Calculated properties

PBEsol gives a (001) film of Cr (about 10 Å thick, with Mn for the outermost Cr) (remark: doubtful) a work function φ of 4.1 eV.

PBE predicts that Ge substituting for Sb in La5Sb3 (P63/mcm) (1 in 12) has an energy of substitution of 0.9 eV.

HSE06@PBE predicts that the (11-20) face of wurtzite CdS (P63mc) (4.2 Å thin film) has a calculated minimum direct band gap of 3.232 eV. Experimentally, bulk CdS (hexagonal, P63mc) has a band gap of 2.42 eV.

PBE predicts that TiHfCN (P4/mmm) (biaxially strained by +0.5% in the ordered crystal's own (001) plane) has a density of states within about 0.4 eV of the Fermi energy of 0.287 states/eV per atom.

rev-vdW-DF2 predicts that a neutral I vacancy (site 1 of 2) in Ge3Br2I4 (P-3m1) (36-atom cell) has a calculated largest E_g near the Fermi energy of 0.938 eV and a calculated highest occupied to lowest unoccupied eigenvalue gap of 0.067 eV.

PBEsol predicts that the (11-20) face of ordered PbS0.5Se0.5 (P3m1) (10.1 Å thin film) has an ionization potential (IP) of 4.4 eV.

MS2 gives the (0001) face of 4H-Cu (P63/mmc) (14.7 Å thin film) a calculated E_g of 0.0 eV. As measured, bulk Cu (Fm-3m) has a band gap of 0 eV (a metal, no gap).

PBEsol predicts that Y2ZnS4 thiospinel has a lattice parameter along the a axis of 10.86 Å, a density of 3.850 g cm⁻³, an average nearest-neighbor distance of 2.466 Å and an average bond length from Zn to its 4 closest atoms of 2.371 Å.

HSE03 gives the (110) face of ordered PbTe0.5S0.5 (P4/mmm) (12.6 Å thin film) an ionization potential (IP) of 4.6 eV.

CHGNet 0.3.0+D3(BJ) (machine-learned potential) predicts that CdCl2 (R-3m) has a V/N of 26 Å^3/atom. Experiment gives it a volume of 24.94 Å³/atom (diffraction).

PET-OMat-S (machine-learned potential) predicts that the (001) face of NiCdSb4 (P21/c) (13.3 Å thin film) has a γ_surf of 0.3 J/m2.

HSE06@PBE gives Cl_I× in CsICl2 (R-3m) (periodic cell with 32 atoms) a calculated largest E_g near the Fermi energy of 2.929 eV and a calculated highest occupied to lowest unoccupied eigenvalue gap of 2.929 eV.

PBEsol predicts that Eu3Sb5O12 (I-43m) has a calculated largest E_g near the Fermi energy of 2.379 eV and a calculated highest occupied to lowest unoccupied eigenvalue gap of 0.000 eV.

PBE gives NaYF4 (R-3m) a ΔE_f of -3.7 eV per atom. In experiments on NaYF4 (alloy, P-6), the formation enthalpy is -2311 kJ/mol (298 K, oxide melt solution calorimetry).

RPBE gives Hf2TiSnO8 (Cm) (remark: doubtful) an effective mass of electrons of 1.53 mₑ.

r²SCAN predicts that the (110) face of Li2AuGa (F-43m) (4.4 Å thin film) has an average nearest-neighbor distance of 2.556 Å, a film thickness measured between the outermost atomic centers of 2.994 Å and a shortest interatomic distance d_min of 2.497 Å.

LDA gives a 2D form of Bi2OS2 (P4/nmm) (1L nanosheet) an electron affinity of 4.4 eV.

revPBE gives the (100) surface of AgCuIn4 (I422) (6.8 Å film) a calculated E_g of 0.0 eV.

LDA predicts that the (010) face of ordered Ga0.5Al0.5As (Cm) (8.0 Å thin film) has an electron affinity of 4.2 eV.

PBEsol gives Sn_Al in AlAsN2O (Cc) (site fraction 1/6) a lattice parameter along the a axis of 9.556 Å, a lattice parameter b of 5.830 Å, a lattice constant c of 5.099 Å, an average nearest-neighbor distance at the 4-coordinate dopant site of 2.117 Å and a ΔV_atom/V_atom of 3.239 %.

LDA predicts that Ge5Si7 (R3) has a calculated largest E_g near the Fermi energy of 0.390 eV and a calculated highest occupied to lowest unoccupied eigenvalue gap of 0.390 eV.

LDA predicts that As_S (next to 3 Cr) in WCrS2Se2 (P3m1) (1-in-8 doping, with -2% equibiaxial strain parallel to (0001)) (remark: doubtful) has a total spin magnetic moment of the cell of 0.000 μB and a largest local magnetic moment (spin contribution) of 0.000 μB.

r²SCAN gives the (100) face of BSbO4 (I-4) (7.2 Å thin film) an average nearest-neighbor distance of 1.519 Å, a film thickness measured between the outermost atomic centers of 6.013 Å and a shortest interatomic distance d_min of 1.374 Å.

PBEsol predicts that the (11-20) surface of CoAg (R-3m) (6.7 Å film) has an average nearest-neighbor distance of 2.477 Å, a film thickness measured between the outermost atomic centers of 5.598 Å and a shortest interatomic distance d_min of 2.259 Å.

PBE+D3(BJ) predicts that Cd substituting for Zn in Sn2ZnO3 (P21/m) (1 in 4) has a calculated largest E_g near the Fermi energy of 0.723 eV and a calculated highest occupied to lowest unoccupied eigenvalue gap of 0.723 eV.

SevenNet-0 (machine-learned potential) predicts that the (010) surface of InGaS2Te (Imm2) (7.5 Å film) has a γ_surf of 0.3 J/m2.

r2SCAN+rVV10 predicts that a 2D form of NbOI2 (C2) (3-layer-thick film) has an ionization potential (IP) of 5.5 eV.

PBEsol predicts that the (11-20) surface of RuCoSi2Sb2 (R3m) (8.3 Å film) has a density of states within about 0.2 eV of the Fermi energy of 0.554 states/eV per atom.

r²SCAN predicts that Bi_Sn in Ba2TiSnO6 (Fm-3m) (site fraction 1/4) has an energy of substitution of 3.2 eV.

HSE06@PBE gives the (110) face of zinc blende MgSe (12.6 Å thin film) an ionization potential (IP) of 6.9 eV.

PBE0 gives Ge2BiSbTe5 (Cm) (remark: doubtful) a calculated E_g of 1.2 eV.

r²SCAN predicts that the (001) surface of YB12 (Fm-3m) (3.7 Å film) has a work function φ of 6.0 eV. Experiment gives YB12 (Fm-3m) a work function of 4.59 eV (298 K).